First-principles data

Within r²SCAN, Rb₂Na₂ZrS₃Se (P1) (on the lattice of Cs2Na2ZrS3Se) is found to have a total (electronic + ionic) dielectric constant of 6.8.
HfSnO₄ (hafnium tin oxide) (I4₁/amd) was studied in r²SCAN+D3(BJ)-ATM, where its total (electronic + ionic) dielectric constant equals 28.4.
Zr₃TiO₈ (zirconium titanium oxide) (P4̄3m) (-0.8% biaxial strain in the (001) plane) was studied in r²SCAN, where its total (electronic + ionic) dielectric constant equals 29.0.
Measurements on Li2O (Fm-3m) find a static permittivity of 8.06 (by infrared reflectivity, on a single crystal). Li2O (Fm-3m) (+1.6% biaxial strain in the (110) plane) was studied in GGA-PBEsol, where its total (electronic + ionic) dielectric constant equals 7.9.
Within GGA-PBEsol, MgHgS₂ (magnesium mercury sulfide) (R3̄m) is found to have a total (electronic + ionic) dielectric constant of 8.6.
Within GGA-PBEsol, Ca2Sn3O8 (C2/m) (+1% uniaxial strain along [010]) is found to have a total (electronic + ionic) dielectric constant of 9.8.
SrNbF7 (P21/m) was studied in r²SCAN, where its total (electronic + ionic) dielectric constant equals 8.8.
Within r²SCAN, AgAlTe2 (P3m1) (remark: doubtful) is found to have a total (electronic + ionic) dielectric constant of 28.2.
Within GGA-PBEsol, BeHg₂MgTe₄ (beryllium mercury magnesium telluride) (I4̄) (remark: doubtful) is found to have a total (electronic + ionic) dielectric constant of 14.9.
Within r²SCAN, BaSrH3I (C2/m) (on the lattice of BaSrH3Br) is found to have a total (electronic + ionic) dielectric constant of 10.1.
Within PBEsol+D3(BJ)-ATM, vacancy-ordered double perovskite Cs₂ZrBr₆ is found to have a total (electronic + ionic) dielectric constant of 7.3.
Within r²SCAN, Cd₂Zn₂S₃Se (Amm2) is found to have a total (electronic + ionic) dielectric constant of 9.3.